First-principles data

MgBi intermetallic (P-6m2), biaxial ε_∥ = -2%, (0001) plane by r2SCAN (remark: doubtful: it relaxed to a cell whose proportions differ from the given one's by over 8%; without LO-TO splitting) => highest optical phonon frequency at Γ 198 cm-1
ordered Mg0.5Zn0.5O (R3m), under biaxial strain of +2.4% in the (0001) plane, other dimensions fixed by r2SCAN => strain energy per atom 13.30 meV per atom, mean in-plane normal stress in the tension-positive convention 7.161 GPa
zirconium vanadium nitride (ZrV3N4) (Cmmm) by PBE (remark: not the ground state; doubtful) => mean atomic volume 9.7 A^3/atom
trigonal Te (P3_121), P = 1.5 GPa by LDA => wavenumber of the lowest-lying optical phonon at the Brillouin zone centre (negative if imaginary) 80.03 cm-1
zinc-blende SiGe (F-43m) by GW (G0W0@PBE) => calculated band-gap energy 1.05 eV [measured: Si0.5Ge0.5 (alloy, amorphous): optical gap = 1.43 eV (film, hydrogenated a-Si,Ge:H, about 50 at.% Ge, magnetron sputtered, Tauc plot)]
3R-MoS2 (R3m) by GW (G0W0@PBEsol) => calculated band-gap energy 1.13 eV
Fe3Co2Mn intermetallic (P-3m1), under biaxial strain of +2% in the (10-10) plane, other dimensions fixed by PBEsol => net magnetization 2.21 μB/atom
bismuth lead tantalum oxide (BiPb2TaO6) (Amm2) by SevenNet-l3i5 (machine-learned potential) => wavenumber of the lowest-lying optical phonon at the Brillouin zone centre (negative if imaginary) 31.87 cm-1
SnSi7C8 (P3m1) by r2SCAN => calculated band-gap energy 1.12 eV
lead cadmium telluride (Pb3CdTe4) (R-3m) by PET-OMat-S (machine-learned potential) => wavenumber of the lowest-lying optical phonon at the Brillouin zone centre (negative if imaginary) 10.89 cm-1
W2S3Se (P3m1) by PBE+D3(BJ) => mean atomic volume 18.0 A^3/atom
In2GaSb3N6 (Cm) by PBE => electron effective mass m* 0.93 mₑ
ordered Hf0.75Zr0.25O2 (P-4m2), biaxial ε_∥ = +2.4%, (001) plane by MS2 (remark: doubtful) => hole eff. mass (directional harmonic avg.) 1.387 mₑ
molybdenum chromium silicide (MoCr3Si4) (R3) by PBEsol => density of electronic states g(E) within roughly 0.2 eV on either side of the Fermi level 0.977 states/eV per atom
KYMo2O6 (P4/mmm) by PBEsol => mean atomic volume 12.0 A^3/atom
cobalt platinum nickel silicide (CoPtNi2Si4) (Pm) by PBE => mean atomic volume 12.9 A^3/atom
ordered Cd0.5Zn0.5S0.5Se0.5 (R3m), in the HgZnSSe lattice by RPBE => arithmetic mean of the Voigt and Reuss shear moduli 18.01 GPa, Hill Young's modulus E_H 48.18 GPa, elastic stiffness c11 80.69 GPa, elastic stiffness c12 36.75 GPa, elastic stiffness c13 30.80 GPa
VNbSiN (R3m) by LDA => density of electronic states g(E) within roughly 0.2 eV on either side of the Fermi level 0.952 states/eV per atom, avg. Fermi velocity v_F 2.962 10⁵ m/s
rubidium fluoride (RbF) (P6_3/mmc) by WC => mean atomic volume 26.9 A^3/atom [measured: RbF (Fm-3m): volume = 22.43 Å³/atom (diffraction)]
LaYO3 (P3m1), +2% uniaxial strain along [11-20] by GW (G0W0@PBE) => calculated smallest direct gap 5.905 eV
tin lead zirconium oxide (SnPbZr2O6) (Pmm2), +1.5% [010] uniaxial strain by PBE => electron effective mass m* 0.37 mₑ
potassium lanthanum hafnium oxide (KLaHfO4) (P4/nmm) by MACE-MPA-0 (machine-learned potential) (remark: without LO-TO splitting) => highest optical phonon frequency at Γ 770 cm-1
La2FeAlO6 (Fm-3m), at 2.5 GPa by PBEsol+U => net magnetization 0.50 μB/atom
Zr2AsN2 (I4/mmm), at 2 GPa by PET-OMat-S (machine-learned potential) => mean atomic volume 16.3 A^3/atom
MoRu2Al intermetallic (Fm-3m) by PBEsol => mean atomic volume 13.9 A^3/atom
beta-Sn3N4, under biaxial strain of -3% in the (0001) plane, other dimensions fixed by SCAN => calculated smallest direct gap 0.769 eV [measured: unstrained Sn3N4 (γ, spinel, Fd-3m): band gap = 1.55 eV]
SnPbSeTe (P2_1/m), under biaxial strain of +2.4% in the (100) plane, other dimensions fixed by PBEsol (remark: doubtful) => strain energy per atom 10.40 meV per atom
NiCuAl2 intermetallic (P4/mmm), biaxial ε_∥ = -3%, (110) plane by MACE-MPA-0 (machine-learned potential) (remark: without LO-TO splitting) => highest optical phonon frequency at Γ 375 cm-1
Rh (Fm-3m) by PET-OMAD-S (machine-learned potential) => B_0 275 GPa [measured: bulk modulus = 270 GPa (fcc)]
CaGeMoO6 (P312), in the SrGeMoO6 lattice by PET-MAD-S 1.6 (machine-learned potential) => B_0 84 GPa
barium bismuth tantalum oxide (Ba2BiTaO6) (C2/m) by PBEsol => B_0 134 GPa
manganese platinum cobalt boride (MnPt2CoB2) (Cm), biaxial ε_∥ = +1.2%, (001) plane by PBEsol => density of electronic states g(E) within roughly 0.2 eV on either side of the Fermi level 0.742 states/eV per atom, spin polarization near E_F -28.62 %, highest spin moment of any atom 2.925 Bohr magnetons, strain energy per atom 1.961 meV per atom, mean in-plane normal stress in the tension-positive convention 2.663 GPa